Within r2SCAN+D3(BJ), BiTaC2 (P63mc) (on the lattice of BiVC2) is found to have an avg. NN distance r_NN of 2.083 Å and an avg. NN distance at the Ta site (4 neighbors) of 2.023 Å.
In experiments on Y2O3 (Ia-3), the volume is 14.81 Å³/atom (diffraction). Within PBEsol, B-type yttrium oxide is found to have an average volume per atom of 13.5 Å³/atom.
As measured, SrCl2 (Fm-3m) has a band gap of 7.5 eV (Cl K and L2). fluorite-type strontium chloride was studied in PBE+D3(BJ), where its computed direct gap E_g,dir equals 5.509 eV.
AlSiGeNbO8 (I-4m2) was studied in HSE06+D3(BJ), where its computed electronic band gap equals 5.11 eV.
Within r2SCAN, InAlO₃ (R-3c) is found to have a hole conductivity effective mass (directional harmonic mean) of 6.223 mₑ.
Within PBEsol, a sheet of LaYGeI2 (remark: doubtful: the gap is so narrow that the bands may be inverted) is found to have an average electron effective mass of 0.19 mₑ.
A 2D form of Sb₄Ga₂Se₆Te₃ was studied in PBE (remark: doubtful), where its electron affinity χ equals 4.44 eV.
Within PBEsol, FeNi2Sn3 (Cmmm) is found to have a ΔH_f of -0.20 eV per atom.
ordered K₀.₅Na₀.₅HO (Pm) was studied in HSE06@PBE, where its computed direct gap E_g,dir equals 4.655 eV.
Na₂YAgBr₆ (Fm-3m) was studied in r2SCAN, where its average volume per atom equals 34.3 Å³/atom.
Within PBEsol, cadmium antimonide (CdSb) (P4/mmm) (cell parameters taken from InSb) is found to have a D(E) averaged from about 0.2 eV below to about 0.2 eV above E_F of 0.489 states/eV per atom.
Within PBE, ordered Sn₀.₀₆₂₅Si₀.₄₃₇₅Ge₀.₅ (Cm) is found to have a ΔH_f of 0.04 eV per atom.
BaY2Mn2O7 (I4/mmm) was studied in PBE+U, where its maximum site-projected spin moment equals 3.960 Bohr magnetons.
Ca₃Ag₃PBi₂ (P-6) was studied in PET-OMat-S (machine-learned potential), where its single-crystal elastic constant C44 equals 28.55 GPa, its ν_H equals 0.284, its aggregate compressional wave velocity V_P equals 3.523 km s⁻¹, its speed of sound (shear waves, polycrystal) equals 1.934 km s⁻¹ and its Debye temperature from elastic wave velocities equals 220.3 K.
TiAl4 (R-3m) was studied in PBE, where its theoretical density equals 3.098 g/cm3, its avg. NN distance r_NN equals 2.796 Å, its length of lattice vector a equals 2.932 Å, its c-axis length equals 33.65 Å and its avg. NN distance at the Ti site (6 neighbors) equals 2.801 Å.
ordered Hf₀.₅Zr₀.₅AsP (Pm) (-1.2% strain applied along the [100] axis) was studied in PET-MAD-S 1.6 (machine-learned potential), where its average volume per atom equals 17.7 Å³/atom.
Experimentally, GeS (Pnma) has a smallest direct gap of 1.59 eV (single crystal, 295 K, photoreflectance). Within GLLB-SC, germanium monosulfide (GeS) (Cmcm) is found to have a computed direct gap E_g,dir of 1.458 eV.
Sr₂TiVO₆ (P4/mmm) was studied in r2SCAN, where its D(E) averaged from about 0.2 eV below to about 0.2 eV above E_F equals 0.182 states/eV per atom, its spin polarization P close to the Fermi level equals 99.46 % and its maximum site-projected spin moment equals 0.982 Bohr magnetons.
Within PBE+U, MnFeAs₂O₇ (C2) is found to have a maximum site-projected spin moment of 4.640 Bohr magnetons.
Within rigid-ion Morse (force field), MgZn₅O₆ (R3) is found to have a bulk modulus of 145 GPa.
Within PBEsol, iron(III) tantalate (FeTaO₄) (F222) (-1.6% strain applied along the [100] axis) is found to have an average volume per atom of 12.2 Å³/atom.
Experiment gives Zn0.8Mg0.2O (alloy, wurtzite, P63mc) an optical gap of 3.75 eV (film, 300 K, nominal composition, Mg fraction 0.1725 by EDX, Tauc plot of absorption). Within PBEsol0, MgZn4O5 (R3m) (-0.5% biaxial strain in the (0001) plane) is found to have a computed electronic band gap of 3.32 eV.
Within PBEsol, hafnium nitride (HfN) (P6₃/mmc) (remark: without LO-TO splitting) is found to have a highest Γ-point phonon frequency of 667 cm^-1.
AsSbNP (P3m1) (cell parameters taken from InSbNP) was studied in PBE+D3(BJ), where its D(E) averaged from about 0.2 eV below to about 0.2 eV above E_F equals 0.342 states/eV per atom and its ⟨v_F⟩ equals 4.462 10⁵ m/s.
CeB₃C₃ (R3m) (+1.5% biaxial strain parallel to (0001)) was studied in CHGNet 0.3.0 (machine-learned potential) (remark: doubtful: it relaxed to a cell whose proportions differ from the given one's by over 8%), where its strain energy E_s equals 0.777 meV/atom and its average in-plane stress (tensile positive) equals 0.763 GPa.
Within LDA, ReSSe (P-6m2) (cell parameters taken from WSSe) is found to have a magnetization M of 0.00 μ_B/atom.
When YAsO4 (I41/amd) is measured, the highest zone-centre phonon is 888 cm⁻¹ (powder, Raman). Within PBEsol, scheelite-type YAsO4 (I41/a) (remark: without LO-TO splitting) is found to have a highest Γ-point phonon frequency of 801 cm^-1.
Sc₂YN₃ (I4/mmm) (biaxially strained by +1.6% in the (001) plane, cell otherwise fixed) was studied in PBEsol, where its D(E) averaged from about 0.2 eV below to about 0.2 eV above E_F equals 0.022 states/eV per atom, its strain energy E_s equals 8.593 meV/atom and its average in-plane stress (tensile positive) equals 6.877 GPa.
ReO3-type tungsten trioxide (-1.6% strain applied along the [001] axis) was studied in LDA (remark: doubtful; without LO-TO splitting), where its highest Γ-point phonon frequency equals 677 cm^-1.
Within PBE+U, CsCo₂Ta₃O₁₀ (P4/mmm) is found to have a length of lattice vector a of 3.957 Å and a c-axis length of 15.24 Å.
A 2D form of tungsten dioxide (WO₂) was studied in PBEsol, where its electron affinity χ equals 4.91 eV.
Within PET-MAD-S 1.6 (machine-learned potential), CsCl-type TaW is found to have a ΔH_f of -0.08 eV per atom.